At the PET-OMat-S (machine-learned potential) level, theta-TaN (at 9 GPa) shows a volume of 10.7 Å³ per atom. Experiment gives TaN (P-6m2) at ambient pressure a volume of 10.78 Å³/atom (diffraction).
At the DFT (PBEsol) level, ThOs2B2 (space group Fddd) (+0.5% biaxial strain in the (010) plane) shows a volume of 15.0 Å³ per atom.
According to DFT (r2SCAN), CdSiNSb (space group P3m1) (+1.5% uniaxial strain along [1-100]) has a volume of 21.4 Å³ per atom.
According to DFT (r2SCAN), Al2 Hf1 O6 Sn1 (space group P4/mmm, #123) has a volume of 10.0 Å³ per atom.
At the DFT (PBEsol) level, Pt2 Si1 (space group P63/mmc, #194) (at 6 GPa) shows a volume of 14.2 Å³ per atom. Experimentally, Pt2 Si1 (I4/mmm) at ambient pressure has a volume of 15.49 Å³/atom (diffraction).
At the PET-OMAD-S (machine-learned potential) level, Cu2 Ga1 O4 Sc1 (space group P312, #149) ((0001) biaxial strain, ε = +1.5%) shows a volume of 12.0 Å³ per atom.
According to DFT (PBE), ordered In0.5Ga0.5Sb (space group P3m1, #156) has a volume of 33.3 Å³ per atom.
At the SevenNet-l3i5 (machine-learned potential) level, Ba1 O6 Pb1 Sn2 (space group Amm2, #38) ((001) biaxial strain, ε = +1%) shows a volume of 14.7 Å³ per atom.
According to DFT (PBEsol), Ba2 Sn3 (space group Immm, #71) ((010) biaxial strain, ε = +1.6%) has a volume of 35.2 Å³ per atom.
At the DFT (PBE) level, ordered Sn0.5Ge0.5C7 (space group P-4m2, #115) ((001) biaxial strain, ε = +1%) shows a volume of 7.8 Å³ per atom.
At the MACE-MPA-0 (machine-learned potential) level, Au1 Cu1 Si4 Ti2 (space group P-4m2, #115) (at 5 GPa) shows a volume of 14.1 Å³ per atom.
At the DFT-LDA level, Ge1 Sb2 Se2 Te2 (space group I-4m2, #119) shows a volume of 27.1 Å³ per atom.